Relaxed structures from a DFT study of Sr on In's site in InN (P63mc)

They can include metastable forms and reference structures, such as a clean host or a free molecule. Learned potentials proposed many of the starting structures, and made any amorphous part.

A periodic cell (In35N36Sr, charge -1), relaxed in r2SCAN with forces of up to 0.15 eV/Å left:
72
Lattice="10.6423 0 0 5.3212 9.2165 0 0 0 11.4437" pbc="T T T"
N 10.645 8.189 2.144
N 3.548 2.043 2.161
N 7.099 2.043 2.161
N 5.325 5.118 2.152
N 8.875 5.118 2.161
N 12.416 5.117 2.162
N 7.099 8.195 2.161
N 14.191 8.194 2.162
N 10.644 2.046 2.439
In 5.323 1.018 2.836
In 3.55 4.093 2.835
In 7.099 4.093 2.835
In 5.324 7.167 2.835
In 8.873 7.168 2.837
In 12.416 7.166 2.837
In 1.785 1.017 2.906
In 8.86 1.016 2.906
In 10.645 4.106 2.906
N 5.33 1.022 5.004
N 3.563 4.104 5.004
N 7.1 4.103 5.004
N 5.332 7.166 5.004
N 8.883 7.176 5.004
N 12.421 7.175 5.004
N 1.803 1.017 5.076
N 8.858 1.016 5.076
N 10.652 4.124 5.075
In 3.574 2.061 5.707
In 7.088 2.06 5.708
In 10.652 2.054 5.702
In 5.332 5.125 5.71
In 8.865 5.136 5.707
In 12.441 5.135 5.709
In 7.107 8.18 5.708
In 10.653 8.197 5.71
In 14.199 8.179 5.708
N 10.642 2.046 7.89
N 3.57 2.062 7.859
N 7.073 2.061 7.859
N 5.324 5.119 7.88
N 8.848 5.13 7.86
N 12.441 5.129 7.861
N 7.095 8.166 7.86
N 10.644 8.191 7.878
N 14.192 8.163 7.859
In 1.803 1.008 8.533
In 8.839 1.005 8.531
In 10.643 4.127 8.536
In 5.32 1.025 8.58
In 3.549 4.095 8.577
In 7.097 4.094 8.575
In 5.322 7.169 8.576
In 8.867 7.165 8.579
In 12.419 7.164 8.581
N 1.976 0.916 10.639
N 8.683 0.914 10.64
N 10.653 4.323 10.642
N 5.327 1.024 10.74
N 3.559 4.1 10.748
N 7.104 4.097 10.748
N 5.328 7.172 10.747
N 8.879 7.172 10.737
N 12.421 7.169 10.741
In 3.571 2.036 11.422
In 7.086 2.034 11.422
Sr 10.644 2.046 11.435
In 5.332 5.124 11.426
In 8.882 5.146 11.423
In 12.421 5.143 11.423
In 7.126 8.187 11.422
In 10.65 8.194 11.411
In 14.174 8.187 11.423

A periodic cell (In35N36Sr, charge +1), relaxed in r2SCAN with forces of up to 0.10 eV/Å left:
72
Lattice="10.6423 0 0 5.3212 9.2165 0 0 0 11.4437" pbc="T T T"
In 3.578 2.07 0.006
In 7.055 2.05 0.005
In 12.446 5.138 0.003
In 14.177 8.152 0.005
N 10.649 8.194 2.146
N 7.096 2.045 2.17
N 3.55 2.051 2.174
N 5.333 5.123 2.15
N 8.881 5.121 2.164
N 12.422 5.118 2.171
N 7.103 8.2 2.162
N 14.192 8.189 2.17
N 10.635 2.043 2.354
In 3.56 4.101 2.848
In 7.103 4.098 2.843
In 5.331 7.167 2.843
In 8.877 7.17 2.843
In 1.772 1.027 2.892
In 5.318 1.017 2.852
In 8.864 1.018 2.899
In 10.647 4.09 2.892
In 12.411 7.167 2.85
N 5.328 1.023 5.015
N 3.569 4.108 5.012
N 7.104 4.106 5.007
N 5.336 7.167 5.008
N 8.887 7.177 5.009
N 12.421 7.174 5.014
N 1.792 1.025 5.068
N 8.861 1.019 5.072
N 10.655 4.111 5.067
In 3.569 2.065 5.701
In 7.089 2.066 5.701
In 10.649 2.052 5.717
In 5.339 5.128 5.715
In 8.871 5.135 5.703
In 12.443 5.131 5.703
In 7.111 8.183 5.702
In 10.655 8.198 5.714
In 14.204 8.177 5.7
N 10.629 2.036 7.92
N 3.566 2.064 7.858
N 7.065 2.062 7.859
N 5.326 5.118 7.885
N 8.853 5.13 7.859
N 12.442 5.125 7.859
N 7.099 8.166 7.858
N 10.645 8.191 7.883
N 14.191 8.154 7.858
In 1.81 0.999 8.521
In 8.81 0.987 8.514
In 10.643 4.135 8.527
In 5.311 1.022 8.574
In 3.552 4.096 8.578
In 7.099 4.096 8.574
In 5.326 7.164 8.572
In 8.868 7.163 8.574
In 12.412 7.158 8.574
N 2.003 0.93 10.639
N 8.601 0.866 10.633
N 10.675 4.334 10.643
N 5.311 1.024 10.734
N 3.575 4.114 10.747
N 7.118 4.095 10.747
N 5.336 7.184 10.746
N 8.884 7.173 10.735
N 12.412 7.164 10.734
Sr 10.604 2.019 11.347
In 5.349 5.133 11.431
In 8.889 5.149 11.436
In 7.134 8.193 11.435
In 10.653 8.201 11.422

A periodic cell (In35N36Sr, atomic moments summing to 0.8 μB), relaxed in r2SCAN:
72
Lattice="10.6423 0 0 5.3212 9.2165 0 0 0 11.4437" pbc="T T T"
In 3.579 2.072 0.006
In 7.032 2.072 0.018
In 12.438 5.128 0.002
In 14.171 8.129 0.014
N 10.65 8.195 2.145
N 7.098 2.05 2.178
N 3.554 2.055 2.173
N 5.335 5.128 2.152
N 8.884 5.123 2.168
N 12.425 5.12 2.172
N 7.108 8.201 2.167
N 14.193 8.195 2.176
N 10.639 2.043 2.314
In 3.563 4.106 2.849
In 7.106 4.107 2.848
In 5.336 7.173 2.847
In 8.881 7.172 2.847
In 1.773 1.035 2.886
In 5.32 1.017 2.852
In 8.874 1.027 2.905
In 10.651 4.085 2.883
In 12.412 7.168 2.851
N 5.329 1.022 5.014
N 3.571 4.109 5.013
N 7.104 4.109 5.012
N 5.337 7.169 5.012
N 8.888 7.177 5.012
N 12.421 7.173 5.014
N 1.792 1.027 5.063
N 8.866 1.022 5.077
N 10.656 4.106 5.062
In 3.569 2.065 5.699
In 7.086 2.067 5.697
In 10.653 2.053 5.726
In 5.338 5.13 5.717
In 8.876 5.133 5.702
In 12.44 5.128 5.701
In 7.112 8.188 5.702
In 10.655 8.198 5.715
In 14.201 8.175 5.699
N 10.631 2.035 7.933
N 3.565 2.067 7.857
N 7.061 2.065 7.859
N 5.329 5.124 7.888
N 8.857 5.127 7.862
N 12.44 5.12 7.859
N 7.1 8.172 7.862
N 10.646 8.191 7.885
N 14.189 8.153 7.86
In 1.818 1.004 8.525
In 8.81 0.99 8.48
In 10.648 4.135 8.54
In 5.31 1.025 8.568
In 3.555 4.1 8.575
In 7.102 4.101 8.573
In 5.329 7.171 8.571
In 8.869 7.163 8.571
In 12.413 7.153 8.569
N 8.554 0.849 10.617
N 2.003 0.931 10.65
N 5.316 1.02 10.733
N 3.578 4.116 10.746
N 7.118 4.104 10.748
N 10.672 4.299 10.663
N 5.338 7.193 10.747
N 8.884 7.169 10.733
N 12.41 7.16 10.734
Sr 10.58 1.98 11.313
In 5.347 5.14 11.432
In 8.895 5.148 11.44
In 7.141 8.186 11.442
In 10.648 8.193 11.422

A periodic cell (In69N70Sr, atomic moments summing to 0.8 μB), relaxed in r2SCAN:
140
Lattice="10.6423 6.1444 -5.7219 3.5474 12.2887 5.7219 12.4161 -3.0722 5.7219" pbc="T T T"
N 8.86 5.115 -3.553
N 12.416 5.121 -3.557
N 10.634 8.189 -3.398
In 7.088 4.091 -2.856
In 10.645 4.102 -2.87
In 8.864 7.166 -2.831
In 12.415 7.172 -2.844
N 1.984 0.917 -0.773
N 20.967 3.911 -0.818
N 7.1 4.097 -0.69
N 10.641 4.101 -0.701
N 14.174 4.094 -0.706
N 17.671 4.083 -0.708
N 8.856 7.16 -0.663
N 12.435 7.16 -0.667
N 15.967 7.172 -0.691
N 14.191 10.239 -0.693
N 10.646 10.26 -0.668
N 12.423 13.312 -0.69
In 3.598 2.041 -0.003
In 7.125 2.052 0.004
In 10.648 2.055 -0.018
In 14.199 2.05 -0.021
In 5.327 5.123 0.001
In 8.869 5.118 0.008
In 12.41 5.117 0.003
In 15.925 5.129 -0.002
In 19.415 5.124 0.006
In 7.093 8.194 0.008
In 10.646 8.194 -0.031
In 14.195 8.198 0.005
In 17.739 8.198 -0.004
In 8.864 11.26 0.003
In 12.424 11.265 0.005
In 15.959 11.261 -0.002
In 14.197 14.336 -0.004
N 10.626 2.059 2.143
N 14.213 2.06 2.138
N 5.313 -1.022 2.157
N 3.553 2.048 2.172
N 7.098 2.049 2.175
N 17.74 2.049 2.163
N 1.778 5.125 2.172
N 5.321 5.121 2.17
N 8.865 5.119 2.174
N 12.415 5.112 2.172
N 15.962 5.121 2.163
N 19.501 5.117 2.168
N 7.092 8.189 2.174
N 10.641 8.191 2.151
N 14.193 8.196 2.176
N 17.741 8.196 2.166
N 21.285 8.192 2.164
N 8.862 11.267 2.171
N 12.421 11.265 2.177
N 15.963 11.264 2.168
N 19.506 11.264 2.17
N 10.643 14.335 2.163
N 14.195 14.339 2.166
N 17.735 14.332 2.17
In 12.421 1.078 2.835
In 12.411 7.167 2.842
In 15.968 7.167 2.849
In 10.639 10.237 2.842
In 21.284 10.236 2.848
In 19.513 13.314 2.847
In 17.732 16.386 2.849
In 5.321 1.024 2.858
In 8.872 1.024 2.853
In 15.965 1.024 2.858
In 3.546 4.094 2.856
In 7.092 4.097 2.861
In 10.637 4.097 2.862
In 14.192 4.097 2.866
In 17.73 4.093 2.865
In 5.32 7.166 2.861
In 8.87 7.17 2.851
In 19.516 7.168 2.851
In 23.061 7.166 2.876
In 7.093 10.236 2.862
In 14.194 10.243 2.868
In 17.733 10.242 2.862
In 8.871 13.313 2.866
In 12.419 13.317 2.851
In 15.964 13.309 2.863
N 8.875 1.021 5.029
N 15.974 1.027 5.029
N 12.43 1.249 4.954
N 7.091 4.098 5.03
N 10.623 4.135 5.027
N 14.218 4.141 5.029
N 17.741 4.098 5.032
N 5.322 7.162 5.03
N 8.873 7.167 5.023
N 12.413 7.166 5.013
N 15.976 7.176 5.013
N 19.516 7.163 5.019
N 3.551 10.246 5.029
N 7.123 10.198 5.026
N 10.642 10.234 5.013
N 14.198 10.243 5.043
N 17.735 10.247 5.036
N 21.277 10.226 5.014
N 8.927 13.311 5.029
N 12.434 13.317 5.014
N 15.971 13.304 5.036
N 19.514 13.312 5.011
N 23.018 13.26 5.013
Sr 12.349 -1.07 5.609
In 10.644 2.091 5.715
In 14.21 2.09 5.719
In 8.855 5.131 5.721
In 12.42 5.119 5.707
In 15.982 5.141 5.726
In 7.1 8.172 5.721
In 10.645 8.192 5.706
In 14.192 8.179 5.686
In 17.745 8.191 5.702
In 5.364 11.242 5.714
In 23.048 11.225 5.721
In 8.871 11.265 5.706
In 12.406 11.272 5.686
In 15.967 11.266 5.749
In 19.52 11.269 5.7
In 21.277 14.331 5.716
In 24.79 14.25 5.729
N 12.416 5.11 7.879
N 15.966 5.122 7.896
N 10.645 8.192 7.878
N 14.184 8.157 7.853
N 17.739 8.172 7.862
N 12.383 11.276 7.853
N 15.956 11.259 7.949
N 19.535 11.278 7.859
In 14.133 10.208 8.498
In 14.191 4.095 8.581
In 12.408 7.154 8.566
In 15.967 7.171 8.576
In 10.626 10.239 8.566
In 17.789 10.217 8.554

A periodic cell (In69N70Sr, charge -1), relaxed in r2SCAN:
140
Lattice="10.6423 6.1444 -5.7219 3.5474 12.2887 5.7219 12.4161 -3.0722 5.7219" pbc="T T T"
N 8.859 5.115 -3.558
N 12.415 5.12 -3.558
N 10.639 8.193 -3.312
In 7.092 4.092 -2.864
In 10.639 4.104 -2.876
In 8.854 7.161 -2.828
In 12.425 7.163 -2.825
N 21.066 3.969 -0.781
N 7.096 4.094 -0.692
N 10.637 4.102 -0.704
N 14.17 4.095 -0.706
N 17.672 4.09 -0.702
N 8.846 7.155 -0.654
N 12.44 7.154 -0.65
N 15.965 7.171 -0.693
N 14.186 10.237 -0.696
N 12.42 13.311 -0.692
N 10.643 10.268 -0.65
In 3.6 2.03 -0.01
In 7.129 2.05 0.004
In 10.65 2.055 -0.018
In 14.2 2.051 -0.02
In 5.321 5.12 -0.004
In 8.865 5.114 0.009
In 12.409 5.11 0.008
In 15.931 5.123 -0.005
In 19.459 5.098 -0.016
In 7.087 8.193 0.009
In 10.642 8.192 -0.045
In 14.198 8.196 0.009
In 17.742 8.19 -0.006
In 8.856 11.264 0.008
In 12.424 11.269 0.01
In 15.955 11.26 -0.004
In 14.19 14.342 -0.005
N 10.624 2.06 2.14
N 14.212 2.063 2.138
N 10.64 8.191 2.143
N 5.315 -1.024 2.158
N 3.552 2.046 2.17
N 7.099 2.049 2.175
N 17.738 2.05 2.165
N 1.774 5.127 2.17
N 5.319 5.12 2.168
N 8.862 5.117 2.176
N 12.412 5.111 2.177
N 15.959 5.125 2.164
N 19.501 5.116 2.164
N 7.088 8.19 2.176
N 14.193 8.198 2.178
N 17.739 8.197 2.165
N 21.283 8.194 2.164
N 8.859 11.266 2.177
N 12.422 11.265 2.179
N 15.961 11.264 2.167
N 19.504 11.267 2.169
N 10.644 14.331 2.165
N 14.194 14.337 2.166
N 17.735 14.331 2.168
In 12.419 1.069 2.837
In 8.87 7.17 2.847
In 12.41 7.168 2.841
In 19.516 7.163 2.845
In 10.639 10.235 2.84
In 21.282 10.239 2.848
In 19.516 13.317 2.85
In 17.732 16.386 2.848
In 5.323 1.022 2.856
In 8.874 1.019 2.857
In 15.962 1.024 2.856
In 3.541 4.093 2.851
In 7.09 4.095 2.862
In 10.636 4.093 2.867
In 14.191 4.096 2.867
In 17.731 4.097 2.857
In 5.317 7.167 2.863
In 15.967 7.169 2.853
In 23.057 7.182 2.898
In 7.088 10.238 2.867
In 14.193 10.242 2.871
In 17.734 10.243 2.861
In 8.869 13.314 2.866
In 12.418 13.316 2.854
In 15.963 13.309 2.861
N 12.422 1.274 4.944
N 5.544 13.191 4.942
N 8.871 1.021 5.031
N 15.966 1.025 5.031
N 7.087 4.096 5.032
N 10.617 4.145 5.03
N 17.736 4.097 5.029
N 14.22 4.154 5.031
N 5.317 7.16 5.032
N 8.872 7.17 5.018
N 12.414 7.173 5.01
N 15.975 7.184 5.015
N 19.514 7.16 5.018
N 3.547 10.243 5.031
N 7.125 10.193 5.029
N 10.646 10.235 5.01
N 14.199 10.245 5.038
N 17.736 10.249 5.031
N 21.275 10.224 5.016
N 8.935 13.308 5.03
N 12.436 13.314 5.016
N 15.971 13.306 5.031
N 19.514 13.314 5.012
N 23.022 13.258 5.02
Sr 12.416 -1.026 5.689
In 10.639 2.095 5.708
In 14.2 2.102 5.712
In 8.852 5.135 5.72
In 12.415 5.126 5.708
In 15.982 5.148 5.726
In 7.099 8.17 5.72
In 10.645 8.193 5.707
In 14.19 8.186 5.698
In 17.746 8.195 5.703
In 5.36 11.238 5.708
In 23.045 11.235 5.718
In 8.873 11.261 5.707
In 12.411 11.268 5.698
In 19.519 11.273 5.701
In 21.283 14.336 5.713
In 24.787 14.303 5.706
In 15.967 11.266 5.75
N 12.413 5.116 7.88
N 15.965 5.124 7.897
N 10.645 8.195 7.878
N 14.186 8.167 7.857
N 17.738 8.171 7.861
N 12.392 11.274 7.856
N 15.963 11.265 7.93
N 19.535 11.277 7.86
In 14.188 4.1 8.579
In 12.414 7.163 8.577
In 15.962 7.177 8.58
In 10.636 10.242 8.576
In 14.148 10.217 8.555
In 17.778 10.221 8.558

A periodic cell (In69N70Sr, atomic moments summing to 0.8 μB), relaxed in r2SCAN with forces of up to 0.12 eV/Å left:
140
Lattice="10.6423 6.1444 -5.7219 3.5474 12.2887 5.7219 12.4161 -3.0722 5.7219" pbc="T T T"
N 8.86 5.113 -3.561
N 12.417 5.116 -3.558
N 10.645 8.188 -3.333
In 7.091 4.088 -2.863
In 10.639 4.102 -2.875
In 8.858 7.159 -2.837
In 12.425 7.161 -2.831
N 21.06 3.967 -0.786
N 7.091 4.091 -0.694
N 10.636 4.099 -0.705
N 14.17 4.095 -0.709
N 17.674 4.092 -0.704
N 8.844 7.15 -0.665
N 12.436 7.154 -0.655
N 15.963 7.17 -0.695
N 14.186 10.236 -0.697
N 10.641 10.26 -0.654
N 12.417 13.308 -0.694
In 10.638 8.185 -0.051
In 3.598 2.035 -0.002
In 7.12 2.048 0.004
In 10.642 2.052 -0.022
In 14.198 2.052 -0.022
In 5.32 5.118 -0.003
In 8.863 5.109 0.003
In 12.408 5.11 0.005
In 15.932 5.122 -0.004
In 19.46 5.096 -0.014
In 7.086 8.186 0.002
In 14.196 8.194 0.007
In 17.74 8.189 -0.007
In 8.857 11.257 0.004
In 12.423 11.263 0.006
In 15.956 11.257 -0.003
In 14.188 14.336 -0.005
N 10.623 2.06 2.136
N 14.214 2.064 2.138
N 10.639 8.188 2.138
N 5.319 -1.027 2.154
N 3.554 2.043 2.171
N 7.1 2.047 2.173
N 17.74 2.049 2.164
N 1.774 5.124 2.171
N 5.318 5.116 2.168
N 8.863 5.115 2.169
N 12.412 5.11 2.173
N 15.959 5.123 2.163
N 19.503 5.112 2.162
N 7.09 8.186 2.17
N 14.194 8.198 2.177
N 17.745 8.194 2.165
N 21.285 8.192 2.165
N 8.86 11.263 2.173
N 12.425 11.262 2.177
N 15.964 11.263 2.167
N 19.506 11.267 2.169
N 10.644 14.329 2.164
N 14.197 14.338 2.166
N 17.736 14.331 2.167
In 12.419 1.078 2.828
In 8.872 7.168 2.841
In 12.41 7.168 2.833
In 15.97 7.168 2.847
In 19.518 7.159 2.847
In 10.642 10.231 2.832
In 12.42 13.314 2.847
In 19.517 13.317 2.85
In 17.737 16.384 2.847
In 5.326 1.018 2.856
In 8.875 1.017 2.857
In 15.964 1.025 2.856
In 3.541 4.091 2.854
In 7.092 4.093 2.859
In 10.635 4.094 2.862
In 14.191 4.099 2.865
In 17.73 4.095 2.859
In 5.318 7.163 2.859
In 23.059 7.174 2.892
In 7.092 10.231 2.86
In 14.198 10.242 2.871
In 17.736 10.241 2.86
In 21.283 10.238 2.85
In 8.873 13.309 2.862
In 15.965 13.307 2.861
N 12.416 1.294 4.938
N 5.551 13.181 4.947
N 8.87 1.018 5.03
N 15.96 1.023 5.031
N 7.085 4.095 5.028
N 10.614 4.146 5.026
N 17.731 4.093 5.028
N 14.213 4.151 5.028
N 5.314 7.159 5.029
N 8.868 7.171 5.013
N 12.409 7.173 5.004
N 15.973 7.18 5.011
N 19.511 7.157 5.019
N 3.54 10.241 5.031
N 7.12 10.196 5.025
N 10.642 10.233 5.004
N 14.198 10.246 5.043
N 17.733 10.247 5.034
N 21.272 10.222 5.018
N 8.922 13.305 5.026
N 12.425 13.314 5.011
N 15.965 13.306 5.034
N 19.511 13.315 5.013
N 23.018 13.258 5.021
Sr 12.416 -1.02 5.661
In 10.628 2.097 5.713
In 14.202 2.1 5.718
In 8.847 5.135 5.721
In 12.412 5.126 5.707
In 15.98 5.144 5.727
In 7.095 8.167 5.72
In 10.642 8.191 5.706
In 14.188 8.181 5.693
In 17.744 8.191 5.702
In 5.351 11.225 5.714
In 23.045 11.233 5.718
In 8.872 11.256 5.705
In 12.407 11.267 5.693
In 19.518 11.271 5.701
In 21.286 14.338 5.712
In 24.783 14.304 5.705
In 15.968 11.265 5.755
N 12.412 5.118 7.879
N 15.967 5.123 7.896
N 10.646 8.195 7.875
N 14.188 8.167 7.853
N 17.74 8.17 7.864
N 12.394 11.275 7.853
N 15.966 11.265 7.946
N 19.536 11.276 7.862
In 14.188 4.1 8.578
In 12.415 7.166 8.579
In 15.96 7.175 8.579
In 10.641 10.24 8.577
In 14.145 10.213 8.551
In 17.785 10.216 8.555

A periodic cell (In35N36Sr, charge -1), relaxed in HSE06:
72
Lattice="10.6423 0 0 5.3212 9.2165 0 0 0 11.4437" pbc="T T T"
N 10.645 8.19 2.144
N 3.546 2.044 2.16
N 7.101 2.043 2.16
N 5.325 5.119 2.151
N 8.876 5.117 2.163
N 12.416 5.116 2.16
N 7.098 8.196 2.161
N 14.192 8.194 2.159
N 10.643 2.046 2.426
In 5.323 1.02 2.835
In 3.549 4.093 2.834
In 7.099 4.093 2.835
In 5.324 7.169 2.836
In 8.872 7.168 2.837
In 12.417 7.167 2.835
In 1.782 1.02 2.904
In 8.864 1.018 2.903
In 10.646 4.102 2.903
N 5.33 1.021 5.003
N 3.563 4.104 5.004
N 7.099 4.103 5.005
N 5.33 7.166 5.005
N 8.882 7.175 5.006
N 12.419 7.175 5.003
N 1.805 1.016 5.073
N 8.855 1.015 5.072
N 10.652 4.125 5.073
In 3.573 2.06 5.708
In 7.087 2.059 5.709
In 10.651 2.052 5.695
In 5.331 5.125 5.711
In 8.865 5.134 5.71
In 12.44 5.135 5.709
In 7.106 8.181 5.71
In 10.652 8.197 5.711
In 14.196 8.179 5.709
N 10.643 2.045 7.888
N 3.572 2.061 7.86
N 7.073 2.06 7.86
N 5.325 5.119 7.88
N 8.849 5.129 7.863
N 12.442 5.129 7.861
N 7.096 8.165 7.862
N 10.644 8.19 7.879
N 14.193 8.163 7.86
In 1.805 1.007 8.539
In 8.839 1.004 8.536
In 10.646 4.127 8.54
In 5.322 1.024 8.584
In 3.55 4.095 8.577
In 7.097 4.093 8.577
In 5.323 7.167 8.576
In 8.869 7.165 8.585
In 12.419 7.164 8.584
N 1.964 0.924 10.645
N 8.695 0.922 10.645
N 10.652 4.31 10.645
N 5.328 1.026 10.743
N 3.558 4.099 10.749
N 7.106 4.097 10.749
N 5.329 7.174 10.749
N 8.877 7.17 10.742
N 12.423 7.169 10.743
In 3.568 2.033 11.419
In 7.089 2.031 11.419
Sr 10.644 2.046 11.427
In 5.331 5.125 11.425
In 8.887 5.145 11.422
In 12.416 5.143 11.419
In 7.128 8.193 11.421
In 10.65 8.195 11.408
In 14.173 8.192 11.419

A periodic cell (In35N36Sr, net moment 1 μB), relaxed in HSE06:
72
Lattice="10.6423 0 0 5.3212 9.2165 0 0 0 11.4437" pbc="T T T"
In 7.011 2.099 0.033
In 14.182 8.092 0.03
N 10.654 8.196 2.148
N 3.558 2.055 2.167
N 7.107 2.054 2.182
N 5.337 5.129 2.152
N 8.887 5.124 2.17
N 12.427 5.121 2.168
N 7.111 8.202 2.169
N 14.199 8.199 2.18
N 10.643 2.043 2.312
In 3.563 4.104 2.845
In 5.343 7.173 2.85
In 8.883 7.173 2.85
In 1.776 1.036 2.884
In 5.322 1.02 2.85
In 8.883 1.031 2.912
In 7.11 4.113 2.851
In 10.655 4.085 2.883
In 12.414 7.166 2.852
N 5.332 1.024 5.012
N 3.573 4.111 5.011
N 7.106 4.111 5.015
N 5.339 7.172 5.014
N 8.89 7.178 5.015
N 12.423 7.175 5.014
N 1.797 1.028 5.061
N 8.871 1.024 5.081
N 10.659 4.109 5.06
In 3.57 2.066 5.698
In 7.088 2.067 5.693
In 10.661 2.057 5.724
In 5.338 5.131 5.716
In 8.881 5.135 5.705
In 12.44 5.128 5.702
In 7.115 8.192 5.704
In 10.656 8.2 5.715
In 14.202 8.176 5.696
N 10.647 2.042 7.937
N 3.569 2.067 7.855
N 7.068 2.066 7.857
N 5.332 5.125 7.888
N 8.862 5.128 7.863
N 12.444 5.121 7.86
N 7.104 8.174 7.862
N 10.65 8.193 7.885
N 14.193 8.155 7.86
In 8.829 0.999 8.429
In 1.829 1.002 8.545
In 5.313 1.026 8.566
In 3.559 4.099 8.576
In 7.107 4.104 8.57
In 10.652 4.142 8.553
In 5.336 7.173 8.57
In 8.873 7.165 8.575
In 12.415 7.153 8.568
N 8.533 0.835 10.602
N 1.975 0.944 10.666
N 5.338 1.02 10.732
N 3.577 4.111 10.748
N 7.124 4.111 10.747
N 10.669 4.278 10.673
N 5.348 7.194 10.747
N 8.886 7.17 10.735
N 12.418 7.171 10.735
Sr 10.562 1.975 11.319
In 3.574 2.058 11.439
In 5.345 5.138 11.432
In 12.43 5.126 11.439
In 8.905 5.154 11.44
In 7.152 8.197 11.441
In 10.645 8.192 11.423

A periodic cell (In35N36Sr, charge -1), relaxed in DD-RSH-CAM:
72
Lattice="10.6423 0 0 5.3212 9.2165 0 0 0 11.4437" pbc="T T T"
N 10.644 8.19 2.144
N 3.545 2.043 2.16
N 7.101 2.043 2.16
N 5.324 5.119 2.151
N 8.876 5.116 2.163
N 12.415 5.116 2.16
N 7.098 8.196 2.162
N 14.192 8.195 2.159
N 10.643 2.046 2.421
In 5.323 1.02 2.835
In 3.549 4.093 2.834
In 7.099 4.093 2.835
In 5.323 7.169 2.836
In 8.872 7.167 2.837
In 12.417 7.167 2.835
In 1.782 1.02 2.904
In 8.863 1.018 2.904
In 10.646 4.102 2.904
N 5.33 1.021 5.003
N 3.563 4.104 5.004
N 7.1 4.103 5.005
N 5.331 7.167 5.005
N 8.882 7.175 5.006
N 12.42 7.175 5.003
N 1.805 1.016 5.074
N 8.855 1.015 5.073
N 10.653 4.125 5.073
In 3.573 2.06 5.708
In 7.088 2.059 5.709
In 10.651 2.052 5.694
In 5.331 5.125 5.71
In 8.865 5.134 5.71
In 12.44 5.135 5.709
In 7.106 8.181 5.71
In 10.652 8.197 5.71
In 14.196 8.179 5.709
N 10.643 2.045 7.887
N 3.571 2.061 7.86
N 7.073 2.06 7.86
N 5.324 5.119 7.881
N 8.849 5.129 7.863
N 12.442 5.129 7.861
N 7.096 8.166 7.863
N 10.644 8.19 7.88
N 14.192 8.163 7.86
In 1.805 1.007 8.539
In 8.839 1.004 8.536
In 10.646 4.126 8.54
In 5.321 1.024 8.584
In 3.55 4.094 8.576
In 7.097 4.093 8.576
In 5.323 7.167 8.576
In 8.868 7.165 8.584
In 12.419 7.164 8.584
N 1.957 0.928 10.647
N 8.703 0.926 10.647
N 10.652 4.302 10.648
N 5.328 1.027 10.743
N 3.557 4.099 10.749
N 7.106 4.097 10.749
N 5.329 7.175 10.749
N 8.877 7.17 10.742
N 12.423 7.169 10.743
In 3.567 2.032 11.418
In 7.089 2.031 11.418
Sr 10.644 2.047 11.428
In 5.331 5.125 11.424
In 8.888 5.145 11.421
In 12.415 5.143 11.419
In 7.128 8.194 11.42
In 10.65 8.195 11.408
In 14.173 8.193 11.419

A periodic cell (In35N36Sr, net moment 1 μB), relaxed in DD-RSH-CAM with forces of up to 0.10 eV/Å left:
72
Lattice="10.6423 0 0 5.3212 9.2165 0 0 0 11.4437" pbc="T T T"
In 7.005 2.105 0.036
In 14.185 8.081 0.034
N 10.654 8.196 2.148
N 3.558 2.054 2.166
N 7.108 2.054 2.184
N 5.337 5.128 2.152
N 8.887 5.124 2.17
N 12.427 5.121 2.167
N 7.111 8.201 2.17
N 14.2 8.2 2.183
N 10.642 2.043 2.308
In 5.322 1.02 2.85
In 3.563 4.104 2.844
In 5.344 7.173 2.85
In 8.883 7.173 2.849
In 1.776 1.036 2.883
In 8.883 1.032 2.915
In 7.11 4.114 2.852
In 10.655 4.085 2.882
In 12.414 7.166 2.852
N 5.333 1.024 5.012
N 3.573 4.111 5.01
N 7.107 4.111 5.016
N 5.339 7.172 5.015
N 8.89 7.178 5.015
N 12.423 7.175 5.014
N 1.797 1.029 5.06
N 8.871 1.024 5.083
N 10.659 4.11 5.06
In 3.57 2.066 5.698
In 7.088 2.067 5.694
In 10.663 2.058 5.723
In 5.338 5.131 5.716
In 8.881 5.135 5.705
In 12.441 5.128 5.701
In 7.115 8.192 5.704
In 10.656 8.2 5.714
In 14.202 8.176 5.696
N 10.65 2.045 7.937
N 3.568 2.067 7.854
N 7.067 2.066 7.859
N 5.332 5.124 7.888
N 8.862 5.128 7.864
N 12.444 5.12 7.859
N 7.104 8.174 7.861
N 10.65 8.193 7.885
N 14.193 8.155 7.861
In 8.833 1.001 8.416
In 1.829 1.002 8.548
In 5.311 1.027 8.566
In 3.558 4.098 8.576
In 7.107 4.105 8.57
In 10.652 4.143 8.555
In 5.338 7.172 8.569
In 8.872 7.166 8.576
In 12.415 7.152 8.568
N 8.534 0.833 10.599
N 1.96 0.949 10.67
N 5.341 1.02 10.733
N 3.576 4.11 10.749
N 7.126 4.114 10.746
N 10.668 4.268 10.677
N 5.352 7.193 10.747
N 8.886 7.171 10.735
N 12.419 7.173 10.735
Sr 10.56 1.978 11.325
In 3.571 2.053 11.435
In 5.345 5.137 11.431
In 12.428 5.126 11.436
In 8.908 5.156 11.44
In 7.154 8.2 11.439
In 10.645 8.193 11.423
